First-principles data

At the optB88-vdW level, rutile GeO2 in P42/mnm shows a computed widest gap near the Fermi level of 1.869 eV and a computed gap between filled and empty levels of 1.869 eV. Experimentally, it has a band gap of 4.68 eV (rutile, 10 K, optical absorption).
According to MACE-MPA-0 (machine-learned potential), orthorhombic FeCo₄Pt₆Cu in No. 25 has a formation energy of -0.1 eV/atom.